Benchmark for Cu2C4N2H4SI2 (P-1)

Volume. Calculations give 14.88 Å³/atom with r2SCAN+rVV10. In the lab it is 14.97 Å³/atom (100 K, diffraction).